First-principles data

At the DFT (PBEsol) level, stannite-type copper cadmium tin selenide shows a lattice parameter along the a axis of 5.804 Å and a c-axis length of 11.40 Å. When it is measured, a = 5.832 Å (tetragonal).

At the DFT (PBEsol) level, trigonal AlCuNi in P3m1, No. 156 shows a lattice parameter along the a axis of 2.651 Å, a c-axis length of 5.969 Å, a density ρ of 6.820 g/cc, a mean nearest-neighbor separation of 2.463 Å and a min. internuclear distance of 2.436 Å.

At the DFT (PBEsol) level, Zn substituting for Al in LaAlO3 in Imma (1 in 8) shows a lattice parameter along the a axis of 5.360 Å, a lattice constant b of 7.574 Å, a c-axis length of 5.404 Å, a ⟨d⟩ from the doped site to its 6 NNs of 2.001 Å and a change in average atomic volume of 1.612 %.

According to DFT (r2SCAN), GeTiO4 in P312 has a lattice parameter along the a axis of 5.568 Å, a c-axis length of 9.421 Å, a density ρ of 2.422 g/cc, a mean nearest-neighbor separation of 1.752 Å and a Ge–neighbour distance averaged over the 4 closest atoms of 1.735 Å.

At the DFT (PBEsol) level, monoclinic GePdPtSi in P21/m, No. 11 shows a lattice parameter along the a axis of 5.624 Å, a lattice constant b of 3.596 Å, a c-axis length of 6.093 Å, a density ρ of 10.84 g/cc, a mean nearest-neighbor separation of 2.447 Å and a conventional unit-cell parameter β of 90.00 deg.

At the DFT (r2SCAN) level, Te(As) in tetragonal AsIn2Sb in P-4m2, No. 115 (1/8 substitution) shows a lattice parameter along the a axis of 4.521 Å, a c-axis length of 6.367 Å, a ⟨d⟩ from the doped site to its 4 NNs of 2.956 Å and a change in average atomic volume of 2.327 %.

At the DFT (PBEsol) level, orthorhombic zirconium titanate (ZrTiO4) in Pmc21, No. 26 shows a lattice parameter along the a axis of 3.853 Å, a lattice constant b of 9.357 Å, a c-axis length of 6.126 Å, a density ρ of 3.054 g/cc, a mean nearest-neighbor separation of 1.893 Å and a Zr–neighbour distance averaged over the 5 closest atoms of 2.023 Å. When ZrTiO4 (orthorhombic, Pbcn) is measured, the density is 5.15 g/cm³ (theoretical density from unit cell).

According to DFT (PBE), tetragonal bismuth oxyselenide (Bi2O2Se) in I4/mmm, No. 139 has a lattice parameter along the a axis of 3.925 Å and a c-axis length of 12.39 Å. Measurements on it find a = 3.88, c = 12.16 Å (tetragonal layered).

At the rVV10 level, CdGeSe3 in R3m shows a lattice parameter along the a axis of 3.990 Å, a c-axis length of 25.82 Å, a density ρ of 5.905 g/cc, a mean nearest-neighbor separation of 2.743 Å and an average layer spacing d_avg of 8.607 Å.

At the DFT (PBEsol) level, Ag(Pd) in orthorhombic PdPtTe2 in Pmmm, No. 47 (12.5% Ag doping) shows a lattice parameter along the a axis of 3.958 Å, a lattice constant b of 4.002 Å, a c-axis length of 6.721 Å, a ⟨d⟩ from the doped site to its 4 NNs of 2.713 Å and a change in average atomic volume of 1.142 %.

According to DFT (PBE), Cd(In) (site 2 of 4) in rhombohedral AlAs3In4P2 in R3m, No. 160 (25% Cd doping) has a lattice parameter along the a axis of 4.192 Å, a c-axis length of 53.00 Å, a ⟨d⟩ from the doped site to its 4 NNs of 2.603 Å and a change in average atomic volume of -0.626 %.

At the PBE+D3(BJ) level, orthorhombic NaSbSeTe in Pmn21, No. 31 shows a lattice parameter along the a axis of 4.243 Å, a lattice constant b of 12.44 Å and a c-axis length of 4.249 Å.

According to DFT (PBE), Si(Ga) in orthorhombic AuGa in Pnma, No. 62 (25% Si doping) (remark: doubtful: the k-mesh, or the interpolation on it, may be too coarse) has a lattice parameter along the a axis of 6.475 Å, a lattice constant b of 3.556 Å and a c-axis length of 6.376 Å.

According to DFT (PBEsol), orthorhombic CoCu3 in Pmmm, No. 47 has a lattice parameter along the a axis of 2.461 Å, a lattice constant b of 3.604 Å, a c-axis length of 5.041 Å, a density ρ of 9.267 g/cc, a mean nearest-neighbor separation of 2.461 Å and a min. internuclear distance of 2.461 Å.

According to DFT (PBE), Sn substituting for Ga (next to 4 P) in InGaPSb in P3m1 (25% Sn) has a lattice parameter along the a axis of 4.386 Å, a c-axis length of 14.06 Å, a ⟨d⟩ from the doped site to its 4 NNs of 2.601 Å and a change in average atomic volume of 3.751 %.

At the PBE+D3(BJ) level, Ga(Sn) in trigonal GeSe4Sn in P-3m1, No. 164 (1/4 substitution) shows a lattice parameter along the a axis of 3.733 Å, a c-axis length of 11.29 Å, a ⟨d⟩ from the doped site to its 6 NNs of 2.612 Å and a change in average atomic volume of -3.749 %.

At the DFT (PBE) level, rock-salt magnesium selenide shows a lattice parameter along the a axis of 5.509 Å. When MgSe (Fm-3m) is measured, a = 5.45 Å (rock-salt, 298 K).

According to DFT (PBE), Al substituting for Sn (site 2 of 2) in TiSn3O8 in Immm (16.7% Al) has a lattice parameter along the a axis of 6.271 Å, a lattice constant b of 6.689 Å, a c-axis length of 6.727 Å, a ⟨d⟩ from the doped site to its 6 NNs of 1.976 Å and a change in average atomic volume of -2.892 %.

According to DFT (PBEsol), P substituting for Se (next to 1 Bi and 2 Sb) in a sheet of BiSbSe2Te (1 in 8) has a lattice parameter along the a axis of 4.083 Å, a lattice constant b of 7.091 Å, a thickness d from the bottommost to the topmost atom of 7.314 Å, a ⟨d⟩ from the doped site to its 3 NNs of 2.668 Å and a change in the in-plane area per atom of -1.885 %.

At the DFT (PBE) level, Fe2S3 in R-3c shows a lattice parameter along the a axis of 5.852 Å, a c-axis length of 14.05 Å, a density ρ of 4.972 g/cc, a mean nearest-neighbor separation of 2.257 Å and a min. internuclear distance of 2.257 Å. In the lab, Fe2S3 (cubic) shows a density of 4.246 g/cm³.

At the DFT (r2SCAN) level, Al substituting for Ga in LaPt3Ga2 in P6/mmm (8.33% Al) shows a lattice parameter along the a axis of 5.625 Å, a c-axis length of 4.003 Å, a ⟨d⟩ from the doped site to its 6 NNs of 2.556 Å and a change in average atomic volume of -0.121 %.

According to DFT (PBE), hexagonal C2SiW in P63mc, No. 186 has a lattice parameter along the a axis of 3.108 Å and a c-axis length of 11.27 Å.

At the DFT (PBEsol) level, normal spinel Mg2SnO4 in Fd-3m shows a lattice parameter along the a axis of 8.581 Å. Measurements on Mg2SnO4 (Fd-3m) find a = 8.638 Å (spinel, quenched from 900 C).

According to PBE+D3(BJ), orthorhombic Cl2N2TiZr in Pmm2, No. 25 has a lattice parameter along the a axis of 3.394 Å, a lattice constant b of 4.023 Å, a c-axis length of 7.947 Å, a density ρ of 3.642 g/cc, a mean nearest-neighbor separation of 2.208 Å and a Ti–neighbour distance averaged over the 4 closest atoms of 2.034 Å.

At the PBE+D3(BJ) level, 1T'-molybdenum ditelluride shows a lattice parameter along the a axis of 6.331 Å, a lattice constant b of 3.461 Å, a c-axis length of 13.20 Å, a density ρ of 8.085 g/cc, a mean nearest-neighbor separation of 2.722 Å and a conventional unit-cell parameter β of 94.12 deg. As measured, it has a = 6.335, b = 3.471, c = 13.853 Å (monoclinic 1T', powder, 300 K, X-ray pair distribution function refinement, on the paper's own axes) and a density of 7.67 g/cm³ (β, monoclinic).

According to DFT (PBEsol), Fe substituting for Co (6-fold site) in YCo5 in P6/mmm (6.67% Fe) has a lattice parameter along the a axis of 4.854 Å, a c-axis length of 3.890 Å, a ⟨d⟩ from the doped site to its 6 NNs of 2.409 Å and a change in average atomic volume of 0.450 %.

According to DFT (PBEsol), TaWGe2Si2 in Amm2 has a lattice parameter along the a axis of 4.646 Å, a lattice constant b of 4.647 Å, a c-axis length of 8.146 Å, a density ρ of 10.69 g/cc, a mean nearest-neighbor separation of 2.670 Å and a min. internuclear distance of 2.663 Å.

At the DFT (PBE) level, tetragonal InN5Sc4 in I4/m, No. 87 shows a lattice parameter along the a axis of 7.215 Å and a c-axis length of 4.549 Å.

According to DFT (PBE), Zn(Al) in rhombohedral AlBiLaO6Sc in R3, No. 146 (1/4 substitution) has a lattice parameter along the a axis of 5.782 Å, a c-axis length of 14.06 Å, a ⟨d⟩ from the doped site to its 6 NNs of 2.103 Å and a change in average atomic volume of 1.348 %.

At the DFT (PBEsol) level, Br(S) in rhombohedral CdSSeZn in R3m, No. 160 (14.3% Br doping) shows a lattice parameter along the a axis of 4.086 Å, a c-axis length of 20.12 Å, a ⟨d⟩ from the doped site to its 4 NNs of 2.766 Å and a change in average atomic volume of 3.103 %.

At the DFT (PBEsol) level, Cl(O) (site 2 of 2) in tetragonal Au4CaO8Sr in I-4, No. 82 (6.25% Cl doping) shows a lattice parameter along the a axis of 6.139 Å, a c-axis length of 10.29 Å, a ⟨d⟩ from the doped site to its 2 NNs of 2.324 Å and a change in average atomic volume of 3.974 %.

At the DFT (PBEsol) level, B(C) in rhombohedral CGeSi2 in R3m, No. 160 (1/7 substitution) (remark: doubtful) shows a lattice parameter along the a axis of 3.420 Å, a c-axis length of 17.91 Å, a ⟨d⟩ from the doped site to its 4 NNs of 2.060 Å and a change in average atomic volume of 2.128 %.